PET-OMat-S (machine-learned potential) predicts that MgAu2Sn [#225] (remark: without LO-TO splitting) has a top zone-centre optical mode of 172 1/cm.

r2SCAN+D3(BJ) predicts that cadmium gallium telluride [#166] (remark: without LO-TO splitting) has a top zone-centre optical mode of 259 1/cm. Experimentally, CdGa2Te4 (I-4) has a highest zone-centre phonon of 234 cm⁻¹ (Raman scattering).

DFT-PBEsol gives Li4OBrI [#107] (remark: without LO-TO splitting) a top zone-centre optical mode of 552 1/cm.

SevenNet-0 (machine-learned potential) predicts that LaCu2InO4 [P-3m1] (+1.5% biaxial strain in the (0001) plane) (remark: without LO-TO splitting) has a top zone-centre optical mode of 737 1/cm.

PET-OMat-S (machine-learned potential) gives dinickel germanide [#194] (biaxial ε_∥ = +0.5%, (11-20) plane) (remark: without LO-TO splitting) a top zone-centre optical mode of 293 1/cm.

DFT-PBEsol gives K2HfH6 [#189] (remark: without LO-TO splitting) a top zone-centre optical mode of 1406 1/cm.

DFT-r2SCAN gives RuGa2 [Fddd] (at 3 GPa) (remark: without LO-TO splitting) a top zone-centre optical mode of 300 1/cm.

DFT-PBEsol gives TiAg3 [#194] (remark: without LO-TO splitting) a top zone-centre optical mode of 210 1/cm.

SevenNet-0+D3(BJ) (machine-learned potential) predicts that InS [R-3m] (+1.5% shear strain between [11-20] and [0001]) (remark: without LO-TO splitting) has a top zone-centre optical mode of 307 1/cm. When unstrained InS (Pnnm) is measured, the highest zone-centre phonon is 317.6 cm⁻¹ (single crystal, 300 K, Raman scattering).

MACE-MPA-0 (machine-learned potential) predicts that Hf2TiNi [#99] (remark: without LO-TO splitting) has a top zone-centre optical mode of 188 1/cm.

DFT-r2SCAN gives SrAg2Ga [#166] (under uniaxial strain of +1.6% in the [1-100] direction, other dimensions fixed) (remark: without LO-TO splitting) a top zone-centre optical mode of 163 1/cm.

DFT-r2SCAN predicts that RaPbSO6 [P312] (remark: without LO-TO splitting) has a top zone-centre optical mode of 704 1/cm.